Computed values

According to RPBE, anatase (TiO₂) (-1% isotropic strain within the (110) plane) has a volume of 11.8 Å³ per atom. In experiments on unstrained TiO2 (I41/amd), the volume is 11.35 Å³/atom (298 K, diffraction).
According to PET-OMat-S (machine-learned potential), rhombohedral B2 O6 Sc1 Y1 in R3̄ has a volume of 11.2 Å³ per atom.
At the DFT (PBE) level, TaSiC2 in P3m1 shows a volume of 12.4 Å³ per atom.
According to MACE-MPA-0 (machine-learned potential), tetragonal Ca2 Cu1 O4 Sb1 in P4/mmm (pressurized to 15 GPa) has a volume of 12.2 Å³ per atom.